Calculated properties

[vdW-DF2] mercurous sulfate in #13, -1% biaxial strain in the (001) plane: calculated smallest direct gap = 2.173 eV
[GGA-PBE] NbRuCoAl in #99 (remark: without LO-TO splitting): top optical phonon = 370 cm-1
[MACE-MPA-0 (machine-learned potential)] CrMo2CN2 in #44: lowest optical phonon at the zone centre (negative if imaginary) = -141.6 cm⁻¹
[GGA-PBE] magnesium titanate in #160 (remark: without LO-TO splitting): top optical phonon = 708 cm-1; vs observed: MgTiO3 (R-3): highest zone-centre phonon 714 cm⁻¹ (powder, 293 K, Raman spectroscopy)
[PBE+D3(BJ)] Ga4Te2SeS in #156: volume = 26.6 Å³/atom
[PW91] delta-vanadium nitride: density of states within about 0.2 eV of the Fermi level = 0.889 states/eV per atom, mean Fermi velocity = 4.165 10⁵ m/s
[HSE06 hybrid DFT] Cd4SSeTe2 in #156, -1% uniaxial strain along [0001]: calculated smallest direct gap = 0.783 eV
[GGA-PBEsol] AuInSn2 in P4mm, +1% biaxial strain in the (001) plane: mean in-plane stress, positive in tension = 0.357 GPa